First-principles data

Within LDA, the (001) facet of lead(II) sulfite (space group Pnma) (6.8 Å slab) is found to have an electron affinity of 3.10 eV.

Within PBE, the (010) facet of Cd₅S₃Se₂ (space group Cm) (4.3 Å slab) is found to have an electron affinity of 3.89 eV.

Within PBE, the (112̄0) facet of Al₂PAs (space group R3m) (9.9 Å slab) is found to have an electron affinity of 4.64 eV.

Measurements on ZnS (phase not stated) find an electron affinity of 3.9 eV (300 K). Within LDA, the (101̄0) facet of 6H-zinc(II) sulfide (4.4 Å slab) is found to have an electron affinity of 4.26 eV.

A thin (110)-oriented layer of aluminium phosphide (roughly 8 Å in thickness, outermost P sites occupied by As) was studied in PBE, where its electron affinity equals 4.24 eV.

A nanosheet of Ga₂TeSe (space group P3m1) (thickness 1 layer) was studied in HSE06@PBE (remark: doubtful), where its electron affinity equals 3.50 eV.

A sheet of 2H-WTe2 (space group P63/mmc) (2 layers) was studied in rev-vdW-DF2, where its electron affinity equals 3.85 eV.

A nanosheet of tetradymite-type Bi₂Se₂Te (2-layer-thick film) was studied in PBE+D3(BJ), where its electron affinity equals 4.77 eV.

The (010) facet of Se₂SiO₆ (space group P2₁/c) (6.5 Å slab) was studied in rSCAN, where its electron affinity equals 4.48 eV.

Within PBEsol+SOC, a nanosheet of zirconium(II) fluoride is found to have an electron affinity of 2.68 eV.

The (112̄0) facet of β-potassium bismuth disulfide (10.4 Å slab) was studied in r2SCAN, where its electron affinity equals 3.02 eV.

Within optB88-vdW, the (001) facet of diamond cubic elemental silicon (film thickness: 13.7 Å, termination: H) is found to have an electron affinity of 3.85 eV.

Experiment gives Al2O3 (phase not stated) an electron affinity of 1.35 eV. The (0001) facet of alpha-aluminium oxide (space group R3̄c) (8.8 Å slab) was studied in r2SCAN, where its electron affinity equals 1.40 eV.

Within PBEsol, the (110) facet of germanium (space group Ia3̄) (film thickness: 4.9 Å, termination: H) is found to have an electron affinity of 3.44 eV.

Si substituting for Bi in a sheet of BiTeI (under +0.75% of biaxial strain in its plane, 8.33% Si) was studied in HSE06 (remark: doubtful), where its electron affinity equals 4.76 eV.

The (11-20) surface of MgCd2Zn2Te5 (space group R3m) (6.7 Å film) was studied in LDA, where its electron affinity equals 3.62 eV.

Within HSE06, the (100) surface of In2PAs (space group Pmn21) (8.6 Å film) is found to have an electron affinity of 3.83 eV.

Within r2SCAN, a sheet of GeSSe (space group P2/m) (3 layers) is found to have an electron affinity of 5.84 eV.

A sheet of CdI2-type MgBr2 (space group P-3m1) (2 layers) was studied in PBE+D3(BJ), where its electron affinity equals 2.62 eV.

The (112̄0) facet of calcium nitride fluoride (space group R3̄m) (7.1 Å slab) was studied in PBE, where its electron affinity equals 1.97 eV.

When AlN (wurtzite, P63mc) is measured, the electron affinity is 1.9 eV (298 K). Within r2SCAN, the (110) surface of AlN (space group F-43m) (12.4 Å film) is found to have an electron affinity of 2.57 eV.

A nanosheet of Sn₃SSe₅ (space group R3) (2-layer-thick film) was studied in r2SCAN (remark: doubtful), where its electron affinity equals 5.25 eV.

The (112̄0) facet of B₂NP (space group R3m) (5.8 Å slab) was studied in PBE, where its electron affinity equals 4.21 eV.

Experimentally, the (110) surface of InP (F-43m) has an electron affinity of 4.4 eV ((110) face, derived from the photoelectric threshold). The (110) facet of zinc-blende indium(III) phosphide (4.2 Å slab) was studied in HSE06@PBE, where its electron affinity equals 3.36 eV.

A nanosheet of Bi₄S₃Se₃ (space group C2/m) (thickness 1 layer) was studied in PBE+D3, where its electron affinity equals 5.14 eV.

The (110) facet of zinc-blende boron monophosphide (20.8 Å slab) was studied in rev-vdW-DF2, where its electron affinity equals 5.28 eV.

Within r2SCAN, the (11-20) surface of PbSnSSe (space group P3m1) (8.2 Å film) is found to have an electron affinity of 3.68 eV.

Measurements on SnO (P4/nmm) find an electron affinity of 3.8 eV (printed film about 4 nm thick, UPS). A sheet of α-SnO (space group P4/nmm) (1 layer) was studied in revPBE+D3(BJ), where its electron affinity equals 2.22 eV.

A nanosheet of Hf₂TiS₆ was studied in HSE06, where its electron affinity equals 5.36 eV.

In experiments on SrTiO3 (Pm-3m), the electron affinity is 3.9 eV. The (100) facet of tetragonal strontium titanium oxide (space group I4/mcm) (5.5 Å slab) was studied in PBE, where its electron affinity equals 2.33 eV.

The (010) surface of ScInN2 (space group C2/m) (8.1 Å film) was studied in HSE06, where its electron affinity equals 4.06 eV.

A sheet of BiSb5Se3Te6 (space group Cm) (1 layer) was studied in PBEsol+D3, where its electron affinity equals 4.28 eV.